According to GGA-PBE, orthorhombic Ba₃SnO in Imma, no. 74 has a density ρ of 5.48 g cm⁻³, an energy above the lowest-energy combination of other phases of -46 meV atom⁻¹, an E_coh of 3.82 eV per atom and a N(E_F) of 0.03 per eV per atom. At the r²SCAN+U level, monoclinic CrP₂O₆ in C2/c, no. 15 shows a ΔE_f of -2.3 eV per atom. At the GGA-PBE level, α-FePO4 in P3121 shows a maximum local moment m_max of 3.60 μB, a saturation magnetic polarisation J_s of 0.00 T and an energy of the lowest non-ferromagnetic order relative to the ferromagnetic state of -49.4 meV per magnetic atom. Experiment gives FePO4 (Pnma) an ordered moment of 4.15 μB (for Fe, at 2 K, by neutron diffraction, on a powder). At the r²SCAN level, tetragonal VRhAs in P4/nmm, no. 129 shows a magnetic moment per atom of 0.0 μ_B/atom.